When a two-dimensional structure of ordered Mo$_{0.5}$W$_{0.5}$S$_{2}$ (space group Cm) (2-layer stack) is calculated with HSE06@PBE, the calculated smallest direct gap is 2.248 eV. In experiments on bulk Mo0.5W0.5S2 (alloy, 2H, P63/mmc), the smallest direct gap is 1.94 eV (80 K, reflectance spectroscopy).
When YBiI$_{6}$ (space group R3) is calculated with DFT-LDA, the hole mass (harmonic mean over directions) is 1.412 m_e, the shear modulus (Hill average) is 7.64 GPa, the Young's modulus (Hill average) is 19.15 GPa, the elastic constant C11 is 25.71 GPa and the elastic constant C12 is 8.80 GPa.
When the (1 1 0) face of sphalerite-type CdSe (6.6 Å thick film) is calculated with GGA-PBE, the mean distance to the nearest neighbour is 2.634 Å, the distance between the film's outermost nuclei is 4.703 Å and the shortest distance between two atoms is 2.615 Å.
We ran GGA-PBEsol on FeAlF$_{5}$ (space group Immm) and found that its energy of formation is -2.76 eV/atom.
We ran r2SCAN+D4 on a neutral $\mathrm{Va_{Ga}}$ center (site 4 of 5) in InGa$_{5}$As$_{2}$Sb$_{4}$ (space group P3m1) (relative to the pure elements, supercell of 36 atoms) (remark: doubtful: it includes the strain energy of another functional's geometry) and found that its defect formation energy is 2.54 eV.
We ran DFT-LDA on monoclinic InGaAl2Sb4 (space group Pm) and found that its volume is 29.5 Å³/atom.
We ran GGA-PBE on a neutral $\mathrm{N_{i}}$ center in Y$_{2}$Sc$_{3}$AlN$_{6}$ (space group C2/m) (relative to the pure elements, supercell of 36 atoms) and found that its defect formation energy is 2.10 eV.
We ran GGA-PBE on Zr2Si2SO7 (space group Cm) and found that its hole mass (harmonic mean over directions) is 1.669 m_e.
We ran rSCAN on Ta3Ge2Si4 (space group C222) and found that its density of states within about 0.4 eV of the Fermi level is 0.287 states/eV per atom.
We ran DFT-LDA on TiNiGeSi (space group Pmn2$_{1}$) (remark: doubtful: it includes the strain energy of another functional's geometry) and found that its energy of formation is -0.49 eV/atom.
We ran GGA-PBEsol on GaP and found that its volume is 20.6 Å³/atom. Experiment gives it a volume of 20.24 Å³/atom (diffraction).
When In$_{3}$Al$_{2}$P$_{3}$As$_{2}$ (space group Cm) is calculated with PET-OMAD-S (machine-learned potential), the shear modulus (Hill average) is 31.68 GPa, the Young's modulus (Hill average) is 81.94 GPa, the Poisson's ratio (Hill average) is 0.293 and the Vickers hardness (empirical estimate) is 4.783 GPa.
We ran DFT-LDA on KYF$_{4}$ (space group R-3m) and found that its shear modulus (Hill average) is 33.55 GPa, its Young's modulus (Hill average) is 86.01 GPa, its elastic constant C11 is 127.2 GPa, its elastic constant C12 is 58.91 GPa and its elastic constant C13 is 37.67 GPa.
When a two-dimensional structure of 3R-NbS$_{2}$ (2-layer stack) is calculated with r2SCAN+rVV10, the work function is 6.27 eV.
We ran HSE06@PBE on the (11-20) face of K$_{4}$ZnP$_{2}$ (space group R-3m) (11.2 Å thick film) and found that its electron affinity is 1.94 eV.
We ran PET-MAD-S 1.6 (machine-learned potential) on the (0 0 1) face of ZrB$_{12}$ (space group Fm-3m) (3.7 Å thick film) and found that its surface energy is 3.52 J/m2.
We ran HSE on a two-dimensional structure of Ga$_{3}$P$_{3}$H$_{2}$ (space group R3m) (2-layer stack) (remark: doubtful) and found that its ionization energy is 3.16 eV.
We ran r²SCAN on the (1 1 1) face of cuprite (Cu$_{2}$O) (9.8 Å thick film) and found that its surface energy is 0.98 J/m2.
We ran GGA-PBEsol on the (1 0 0) face of CuTiGe (space group Cmcm) (7.5 Å thick film) and found that its work function is 3.92 eV.
We ran GGA-PBEsol on the (110) surface of HfTiN2 (space group P4/mmm) (4.4 Å film) and found that its surface energy is 1.62 J/m2.
When a neutral $\mathrm{Va_{Ga}}$ center in chalcopyrite CuGaSe$_{2}$ (supercell of 32 atoms) is calculated with DFT-LDA, the calculated gap between filled and empty levels is 0.000 eV.
When L10 NiPd is calculated with r²SCAN, the net moment is 0.61 μB/atom.
When a sheet of SnPtS2Se2 (space group Pm) (1 layer) is calculated with PBE+D3(BJ), the energy of formation is -0.33 eV/atom.
We ran GW (G₀W₀@PBE) on ordered Zr$_{0.25}$Ti$_{0.75}$O$_{2}$ (space group C2/m) and found that its calculated band gap is 3.14 eV.
When a two-dimensional structure of HfTaSe$_{4}$ (space group P2/m) (2-layer stack) is calculated with r2SCAN+D3(BJ)-ATM, the cleavage energy is 0.33 J/m2.
We ran GGA-PBE on Cl substituting for C in Zr2InC MAX phase (space group P63/mmc) (1 in 8) (remark: doubtful: it includes the strain energy of another functional's geometry) and found that its substitution energy is 1.34 eV.
We ran HSE06@PBE on a two-dimensional structure of In$_{3}$GaTeSe$_{3}$ (space group Cm) (1-layer) (remark: doubtful) and found that its electron affinity is 4.04 eV.
We ran HSE06@PBE on the (1 1 0) face of ZnTe (8.7 Å thick film) and found that its ionization energy is 5.73 eV. In experiments on it, the ionisation energy is 5.76 eV ((110) face).
We ran PBE+D3 on the (001) surface of rock-salt CaSe (space group Fm-3m) (11.8 Å film) and found that its surface energy is 0.58 J/m2.
We ran PBE+D3 on the (0001) surface of alpha-Ga2O3 (space group R-3c) (6.7 Å film) and found that its calculated band gap is 3.14 eV. When bulk Ga2O3 (α, corundum, R-3c) is measured, the band gap is 5.1 eV.
When the (11-20) face of 6R-CaGe$_{2}$ (6.0 Å thick film) is calculated with GGA-PBEsol, the surface energy is 0.76 J/m2.
We ran GGA-PBEsol on a sheet of Sn6MgZnO8 and found that its mean electron mass is 0.53 m_e.